Task: estimate the SevenNet-l3i5 (machine-learned potential) result for NiSi$_4$Ti (No. 166).
Answer: volume 15.0 Å³/atom

Task: estimate the PET-OMat-S (machine-learned potential) result for ordered Cd$_{0.5}$Zn$_{0.5}$S (No. 160).
Answer: volume 23.1 Å³/atom

Task: estimate the PET-OMAD-S (machine-learned potential) result for Ga$_2$NP (No. 12).
Answer: volume 15.5 Å³/atom

Q: What does PBEsol give for Ag$_8$KNa$_3$S$_6$ (No. 8)?
A: The volume is 20.3 Å³/atom.

Task: estimate the GFN1-xTB (tight binding) result for Al2InGaP4 (P-42m).
Answer: volume 22.7 Å³/atom

Task: estimate the SevenNet-0 (machine-learned potential) result for L12 LaTl$_3$.
Answer: volume 29.4 Å³/atom

Q: What does PBE give for ordered Ge$_{0.5}$Si$_{0.5}$O$_2$ (No. 7)?
A: The volume is 15.9 Å³/atom.

Q: What does CHGNet 0.3.0 (machine-learned potential) give for β-Si3N4 (P63/m)?
A: The volume is 10.6 Å³/atom.
In experiments on Si3N4 (P63/m), the volume is 10.42 Å³/atom (diffraction).

Task: estimate the PBEsol result for S$_4$SnTi (No. 74).
Answer: volume 21.2 Å³/atom

Q: What does r2SCAN give for GePb$_2$Se$_4$Sn (No. 123)?
A: The volume is 27.4 Å³/atom.

Task: estimate the PBE result for Au (Fm-3m).
Answer: volume 17.9 Å³/atom
Experiment gives it a volume of 16.96 Å³/atom (diffraction).

Task: estimate the PET-OMat-S (machine-learned potential) result for Ga$_2$IrLi (No. 225).
Answer: volume 14.2 Å³/atom
Experimentally, Ga2IrLi (Fm-3m) has a volume of 13.53 Å³/atom (diffraction).